First-principles data

Q: What does DFT (r2SCAN) give for Na2S2O3 (space group Pnma)?
A: The computed band gap is 4.61 eV.

Task: estimate the DFT-PBE result for cubic LaPd (space group Fm$\bar{3}$m, #225).
Answer: computed band gap 0.00 eV

Task: estimate the HSE06+D3 result for rhombohedral CaPb(BO$_{3}$)$_{2}$ (space group R$\bar{3}$, #148).
Answer: computed band gap 3.96 eV

Task: estimate the DFT (r2SCAN) result for orthorhombic Ni$_{2}$RuZnGa$_{2}$ (space group Amm2, #38).
Answer: computed band gap 0.00 eV

Task: estimate the hybrid DFT (HSE06) result for rhombohedral TlBiO$_{3}$ (space group R3c, #161).
Answer: computed band gap 2.70 eV

Q: What does hybrid DFT (HSE06) give for cristobalite-type boron arsenate?
A: The computed band gap is 6.86 eV.

Task: estimate the hybrid DFT (HSE06) result for rhombohedral BaSrTi$_{2}$O$_{6}$ (BST 50/50) (space group R3m, #160).
Answer: computed band gap 3.72 eV
As measured, BaSrTi2O6 (alloy, Pm-3m) has a band gap of 3.46 eV (film, optical absorption edge).

Q: What does DFT (r2SCAN) give for GdMg3 (space group Fm-3m)?
A: The computed band gap is 0.00 eV.

Task: estimate the hybrid DFT (HSE06) result for LiTl3Cl6 (space group P21/c).
Answer: computed band gap 2.50 eV

Task: estimate the DFT (r2SCAN) result for Tl2SrTa2O7 (space group I4/mmm).
Answer: computed band gap 2.31 eV

Q: What does hybrid DFT (HSE06) give for monoclinic RhBr$_{3}$ (rhodium bromide) (space group C2/m, #12)?
A: The computed band gap is 2.51 eV.

Task: estimate the DFT-PBE result for hexagonal Th$_{2}$Sn (space group P6$_{3}$/mmc, #194).
Answer: computed band gap 0.00 eV